Simulation summary

HSE06 run on rhombohedral aluminum monotelluride (AlTe) (#166) finished: calculated bandgap energy = 1.59 eV
HSE06 run on monoclinic aluminum orthoborate (AlBO₃) (#15) finished: calculated bandgap energy = 7.88 eV
r2SCAN run on orthorhombic CaB₂C₁₄ (#42) finished: calculated bandgap energy = 0.40 eV
r2SCAN run on hexagonal ScPt₂Ga₄ (#194) finished: calculated bandgap energy = 0.00 eV
rev-vdW-DF2 run on NbS2 (C2/m) finished: calculated bandgap energy = 0.00 eV; vs observed: NbS2 (2H, P63/mmc): band gap 0 eV (a metal, no gap)
HSE06 run on tetragonal mercury(II) oxide (HgO) (#76) finished: calculated bandgap energy = 2.67 eV; vs observed: HgO (Pnma): band gap 1.9 eV (powder)
HSE06 run on Mg2Ga2Sb2TeSe (Pm) finished: calculated bandgap energy = 1.47 eV
r2SCAN run on Sr2Pt7AlAs3 (I-4m2) finished: calculated bandgap energy = 0.00 eV
G0W0 with spin-orbit coupling run on orthorhombic PbMg₂O₄ (#74) finished: calculated bandgap energy = 3.15 eV
HSE06 with spin-orbit coupling run on orthorhombic ordered ZnAs₀.₅P₀.₅ (#19) finished: calculated bandgap energy = 1.12 eV
HSE06 run on monoclinic MnIr₂Se₄ (#10) finished: calculated bandgap energy = 0.32 eV
HSE06+D3 run on rocksalt calcium selenide (#225) finished: calculated bandgap energy = 2.86 eV; vs observed: band gap 3.85 eV (NaCl type, single crystal, 2 K, indirect, X conduction band to Γ valence band)
r2SCAN+U run on cubic copper(II) oxide (CuO) (#221) finished: calculated bandgap energy = 0.00 eV
G0W0 with spin-orbit coupling run on rhombohedral Zn₂SiS₂ (#160) finished: calculated bandgap energy = 2.30 eV
DD-r2SCANH with spin-orbit coupling run on tetragonal ZnCoRhO₄ (#91) finished: calculated bandgap energy = 2.80 eV
DD-RSH-CAM with spin-orbit coupling run on Cs4NiPdSbP3 (Amm2) finished: calculated bandgap energy = 1.41 eV